Formula	Symmetry	Case	measured	Functional	Remark	Result
NiSeO4	Cmcm, No. 63	substitutional Te on the Se site, 1 in 6	-	DFT (r2SCAN)	doubtful: two programs disagree under PBEsol	substitution energy E_sub -0.4 eV
Mg2Cd3S4Te	R3m, No. 160	neutral missing Mg atom (next to 1 S and 3 Te), 40-atom cell, from the pure elements	-	rMS-RPBEl	doubtful: it includes the strain energy of another functional's geometry	E_f 3.2 eV
Ga4AlN3P2	C2, No. 5	(100) face, 11.5 Å film	-	hybrid DFT (HSE06)	-	E_vac − E_CBM 4.6 eV
YZrBi	P4/nmm, No. 129	(100) face, 4.3 Å film	-	N12	doubtful: it includes the strain energy of another functional's geometry	surface energy σ 1.3 J/m^2
Ba3LaTi4O12	P4/mmm, No. 123	substitutional Sr on the Ba site (site 2 of 3), 1 in 6	-	DFT (r2SCAN)	-	density of states within about 0.4 eV of the Fermi energy 0.198 states/eV per atom
CaLa2Te3	P-3m1, No. 164	(10-10) face, 3.9 Å film	-	v2-sregTM	-	WF 3.8 eV
La2FeGaC	P4/mmm, No. 123	-	-	DFT (r2SCAN)	-	polycrystalline transverse sound velocity 2.371 km/s; θD^el 280.1 K
Ba2Ag2SeTeF2	P4mm, No. 99	neutral H interstitial, 32-atom cell	-	DFT (r2SCAN)	-	displacement d_max of the most displaced host atom 0.303 angstrom
IrSn	P-3m1, No. 164	substitutional Ge on the Ir site, 1 in 18	-	PET-OMAD-S (machine-learned potential)	-	substitution energy E_sub 0.4 eV
Ir5Rh4Co	P4/mmm, No. 123	-	-	DFT (LDA)	-	density of states within about 0.4 eV of the Fermi energy 1.244 states/eV per atom; near-EF spin polarization -2.36 %; largest on-site spin moment 1.025 Bohr magnetons
Fe5Al4Si	P4/mmm	(101) surface, 5.5 Å film	-	MACE-MPA-0 (machine-learned potential)	-	surface energy σ 2.1 J/m^2
LaNi2Ga	P6_3/mmc, No. 194	-	-	DFT (r2SCAN)	-	formation energy from the elements -0.5 eV per atom
ZrVRh6	P4/mmm, No. 123	substitutional Mo on the vanadium site, 1 in 4	-	DFT (r2SCAN)	-	density of states within about 0.4 eV of the Fermi energy 0.685 states/eV per atom
Mg2Zn3SSe4	R3m, No. 160	neutral missing Mg atom (site 2 of 2), 40-atom cell	-	DFT (r2SCAN)	-	mean outward NN displacement Δr around the defect -0.046 angstrom; displacement d_max of the most displaced host atom 0.065 angstrom
Ta2W2SSe7	P3m1, No. 156	substitutional Bi on the Se site (site 3 of 7), 1 in 21	-	optB88-vdW	doubtful: it includes the strain energy of another functional's geometry	substitution energy E_sub 2.5 eV
Hf4N5	I4/m	-	-	DFT-PBEsol	-	volume per atom 12 Å³/atom
La2Pd6Sn	P-3m1, No. 164	-	-	DFT (r2SCAN)	-	lattice parameter a 5.802 angstrom; cell parameter along the c axis 6.180 angstrom; calculated density 9.540 g cm⁻³; average distance from each atom to its closest neighbor 2.726 angstrom; shortest interatomic distance d_min 2.646 angstrom
Ag2CdSiS2Se2	Fmm2, No. 42	(110) face, 8.5 Å film	-	DFT-PBEsol	-	surface energy σ 0.7 J/m^2
paraelectric BaAl2O4	-	substitutional H on the O site (5-fold site), 1 in 24	-	DFT (r2SCAN)	-	total magnetic moment per cell 1 Bohr magnetons; largest on-site spin moment 0.029 Bohr magnetons
ScZr2Al	P4/mmm, No. 123	-	-	SG4	-	density of states within about 0.4 eV of the Fermi energy 0.949 states/eV per atom
Ag3PO4	R3c, No. 161	-	Ag3PO4 (P-43n): volume = 13.68 Å³/atom (diffraction)	DFT (r2SCAN)	-	volume per atom 14 Å³/atom
ZrRh8Sb2	Immm, No. 71	(001) face, 6.1 Å film	-	DFT (r2SCAN)	-	computed band-gap energy 0.0 eV
PtPd3Au2	P4/mmm	neutral Au vacancy, 24-atom cell, from the pure elements	-	DFT-PBEsol	-	E_f 1.4 eV
CaMn4Ge6	I-42m, No. 121	-	-	MACE-MPA-0 (machine-learned potential)	-	bulk modulus K 93 GPa